crystal & symmetry & lab value & functional & volume [Å^3/atom] \\
\hline
β-PbF$_2$ & - & volume = 18.02 Å³/atom (diffraction) & DFT-PBE & 17.6 \\
trigonal Ta$_2$TiC$_3$ & #164 & - & DFT-PBEsol & 10.6 \\